InBAsSb in Pmm2, ε_biax = -0.5% in the (001) plane
functional: DFT (PBEsol)
lattice constant a: 3.411 Å
lattice constant b: 4.027 Å
lattice constant c: 6.455 Å
density: 6.035 g/cm³
mean distance to the nearest neighbour: 2.276 Å
shortest distance from B to its first shell of neighbours: 2.060 Å

Cd3Zn3Se2Te4 in P3m1, uniaxial [1-100] strain of +3%
functional: DFT (PBE)
lattice constant a: 4.499 Å
lattice constant c: 21.55 Å
density: 5.394 g/cm³
mean distance to the nearest neighbour: 2.648 Å
shortest distance from Te to its first shell of neighbours: 2.659 Å
longest distance from Te to its first shell of neighbours: 2.848 Å

CoPtNi2Si4 in Pm
functional: DFT (PBE)
lattice constant a: 5.254 Å
lattice constant b: 3.378 Å
lattice constant c: 11.64 Å
density: 7.781 g/cm³
mean distance to the nearest neighbour: 2.306 Å
β of the conventional cell: 90.14 °

CuCrTiTe4 in Ima2
functional: DFT (PBEsol)
lattice constant a: 8.047 Å
lattice constant b: 11.11 Å
lattice constant c: 7.648 Å
density: 6.547 g/cm³
mean distance to the nearest neighbour: 2.554 Å

Ni6MnO8 in R-3m, -0.5% biaxial strain in the (0001) plane
functional: DFT (PBE)
lattice constant a: 5.894 Å
lattice constant c: 14.42 Å
density: 6.146 g/cm³
mean distance to the nearest neighbour: 2.006 Å
shortest distance from Ni to its first shell of neighbours: 2.082 Å
longest distance from Ni to its first shell of neighbours: 2.094 Å

Sn4S7Se in P3m1, ε_biax = -1.2% in the (0001) plane
functional: PBE+D3(BJ)
lattice constant a: 3.645 Å
lattice constant c: 23.55 Å
density: 4.770 g/cm³
mean distance to the nearest neighbour: 2.585 Å
shortest distance from Se to its first shell of neighbours: 2.675 Å
longest distance from Se to its first shell of neighbours: 2.675 Å

TaMoSe4 in P-6m2
functional: rev-vdW-DF2
lattice constant a: 3.377 Å
lattice constant c: 12.97 Å
density: 7.686 g/cm³
mean distance to the nearest neighbour: 2.571 Å
shortest distance from Se to its first shell of neighbours: 2.552 Å
longest distance from Se to its first shell of neighbours: 2.589 Å

Rb5Mn2FeO6 in I-42d
functional: PBE+U
lattice constant a: 8.898 Å
lattice constant c: 15.01 Å

SnReS2Se2 in P3m1
functional: rev-vdW-DF2
lattice constant a: 3.505 Å
lattice constant c: 12.13 Å
density: 6.782 g/cm³
mean distance to the nearest neighbour: 2.558 Å

Ga3Al3N4Sb2 in P3m1, at 2 GPa
functional: rev-vdW-DF2
lattice constant a: 3.123 Å
lattice constant c: 21.67 Å
density: 5.351 g/cm³
mean distance to the nearest neighbour: 2.146 Å
shortest distance from Sb to its first shell of neighbours: 2.747 Å
longest distance from Sb to its first shell of neighbours: 3.320 Å

ScGaAl2O6 in R3, +3% biaxial strain in the (0001) plane
functional: DFT (PBE)
lattice constant a: 5.151 Å
lattice constant c: 13.42 Å
density: 4.276 g/cm³
mean distance to the nearest neighbour: 1.954 Å
shortest distance from Ga to its first shell of neighbours: 1.976 Å
longest distance from Ga to its first shell of neighbours: 2.189 Å

Cs2Au2Br5Cl in Fmm2, ε_biax = -3% in the (001) plane
functional: DFT (PBE)
lattice constant a: 10.79 Å
lattice constant b: 11.41 Å
lattice constant c: 11.39 Å
density: 5.186 g/cm³
mean distance to the nearest neighbour: 2.750 Å
shortest distance from Cs to its first shell of neighbours: 3.941 Å

TiMoCN in P3m1
functional: DFT (PBEsol)
lattice constant a: 2.905 Å
lattice constant c: 10.97 Å
density: 7.035 g/cm³
mean distance to the nearest neighbour: 2.142 Å
shortest distance from N to its first shell of neighbours: 2.156 Å
longest distance from N to its first shell of neighbours: 2.217 Å

C49-TiSi2, uniaxial [010] strain of -3%
functional: DFT (PBE)
lattice constant a: 3.574 Å
lattice constant b: 13.17 Å
lattice constant c: 3.595 Å
density: 4.083 g/cm³
mean distance to the nearest neighbour: 2.511 Å
shortest distance from Ti to its first shell of neighbours: 2.591 Å
lab value: TiSi2 (Cmcm): a = 3.55, b = 13.49, c = 3.55 Å (film, X-ray diffraction, on the paper's own axes); unstrained TiSi2 (C49, Cmcm): density 3.9 g/cm³

hcp Rh in P63/mmc, P = 4.5 GPa
functional: r2SCAN meta-GGA
lattice constant a: 2.692 Å
lattice constant c: 4.333 Å
density: 12.56 g/cm³
mean distance to the nearest neighbour: 2.667 Å
shortest distance from Rh to its first shell of neighbours: 2.667 Å
longest distance from Rh to its first shell of neighbours: 2.692 Å
lab value: Rh (fcc, Fm-3m) at ambient pressure: density 12.39 g/cm³ (293 K)

Fe5Mo3 in Im-3m, ε_biax = +1.2% in the (111) plane
functional: DFT (PBE)
lattice constant a: 5.965 Å
density: 8.874 g/cm³
mean distance to the nearest neighbour: 2.546 Å
shortest distance from Mo to its first shell of neighbours: 2.546 Å
longest distance from Mo to its first shell of neighbours: 2.595 Å
strain normal to the (111) plane: -0.947 %

hexagonal LiO in P63/mmc, -0.75% biaxial strain in the (0001) plane
functional: DFT (PBEsol)
lattice constant a: 3.102 Å
lattice constant c: 7.568 Å
density: 2.416 g/cm³
mean distance to the nearest neighbour: 1.782 Å
shortest distance from O to its first shell of neighbours: 1.531 Å
longest distance from O to its first shell of neighbours: 1.531 Å
lab value: unstrained LiO (P63/mmc): a = 3.142, c = 7.65 Å (experimental geometry quoted from Föppl), density 2.297 g/cm³

WMo2 in Fmmm, +3% uniaxial strain along [001]
functional: DFT (PBEsol)
lattice constant a: 3.116 Å
lattice constant b: 4.392 Å
lattice constant c: 13.70 Å
density: 13.31 g/cm³
mean distance to the nearest neighbour: 2.693 Å
shortest distance from Mo to its first shell of neighbours: 2.693 Å

In2Ga6TeSe7 in P3m1
functional: PBE+D3(BJ)
lattice constant a: 3.873 Å
lattice constant c: 32.40 Å
density: 5.239 g/cm³
mean distance to the nearest neighbour: 2.528 Å
shortest distance from In to its first shell of neighbours: 2.621 Å
longest distance from In to its first shell of neighbours: 2.627 Å

GaAl5P3Sb3 in Cm, uniaxial [010] strain of -2%
functional: DFT-LDA
lattice constant a: 21.32 Å
lattice constant b: 4.002 Å
lattice constant c: 7.147 Å
density: 3.836 g/cm³
mean distance to the nearest neighbour: 2.426 Å
shortest distance from P to its first shell of neighbours: 2.354 Å

WMoS4 in P-3m1
functional: PBE+D3(BJ)
lattice constant a: 3.151 Å
lattice constant c: 24.20 Å
density: 6.512 g/cm³
mean distance to the nearest neighbour: 2.404 Å

ZnCl2 in R-3m, P = 0.5 GPa
functional: PBE+D3(BJ)
lattice constant a: 3.543 Å
lattice constant c: 17.23 Å
density: 3.625 g/cm³
mean distance to the nearest neighbour: 2.464 Å
shortest distance from Zn to its first shell of neighbours: 2.464 Å
longest distance from Zn to its first shell of neighbours: 2.464 Å
lab value: ZnCl2 (phase not stated) at ambient pressure: density 2.91 g/cm³ (specific gravity)

Mg2CdZn2O5 in R3m
functional: DFT (PBE)
lattice constant a: 3.323 Å
lattice constant c: 41.23 Å
density: 4.698 g/cm³
mean distance to the nearest neighbour: 2.007 Å

InGa2BN4 in P3m1
functional: DFT (PBE)
lattice constant a: 3.164 Å
lattice constant c: 10.46 Å
density: 5.882 g/cm³
mean distance to the nearest neighbour: 1.833 Å

HfV2TiSi8 in Cm, ε_biax = +1% in the (001) plane
functional: r2SCAN meta-GGA
lattice constant a: 13.70 Å
lattice constant b: 3.541 Å
lattice constant c: 7.048 Å
density: 5.370 g/cm³
mean distance to the nearest neighbour: 2.478 Å
shortest distance from Si to its first shell of neighbours: 2.369 Å

Ni3Ag3Sn2 in P4mm, P = 6 GPa
functional: DFT (PBEsol)
lattice constant a: 3.962 Å
lattice constant c: 7.447 Å
density: 10.47 g/cm³
mean distance to the nearest neighbour: 2.619 Å
shortest distance from Ni to its first shell of neighbours: 2.523 Å
longest distance from Ni to its first shell of neighbours: 3.201 Å

ZnGeS3 in R3m
functional: PBE+D3(BJ)
lattice constant a: 3.558 Å
lattice constant c: 25.68 Å
density: 4.143 g/cm³
mean distance to the nearest neighbour: 2.371 Å

Ni3Ga2Sn2 in Cm
functional: DFT (PBE)
lattice constant a: 11.87 Å
lattice constant b: 3.979 Å
lattice constant c: 5.079 Å
density: 7.960 g/cm³
mean distance to the nearest neighbour: 2.507 Å
β of the conventional cell: 105.9 °

RuNiAl2 in P4/mmm
functional: DFT (PBE)
lattice constant a: 3.002 Å
lattice constant c: 5.727 Å
density: 6.877 g/cm³
mean distance to the nearest neighbour: 2.560 Å
shortest distance from Al to its first shell of neighbours: 2.560 Å
longest distance from Al to its first shell of neighbours: 3.002 Å

PtNi3Al4 in Pm, uniaxial [010] strain of +3%
functional: DFT (PBEsol)
lattice constant a: 5.032 Å
lattice constant b: 4.042 Å
lattice constant c: 5.256 Å
density: 7.743 g/cm³
mean distance to the nearest neighbour: 2.433 Å
shortest distance from Al to its first shell of neighbours: 2.398 Å

Ni2GeSi in Pmm2, ε_biax = +1% in the (001) plane
functional: DFT (PBEsol)
lattice constant a: 3.192 Å
lattice constant b: 3.245 Å
lattice constant c: 4.723 Å
density: 7.402 g/cm³
mean distance to the nearest neighbour: 2.329 Å
shortest distance from Ni to its first shell of neighbours: 2.302 Å

Ho2O2S in P-3m1
functional: DFT (PBEsol)
lattice constant a: 3.745 Å
lattice constant c: 6.523 Å
density: 8.254 g/cm³
mean distance to the nearest neighbour: 2.358 Å
lab value: a = 3.782, c = 6.58 Å (La2O3 type), density 8.02 g/cm³ (X-ray)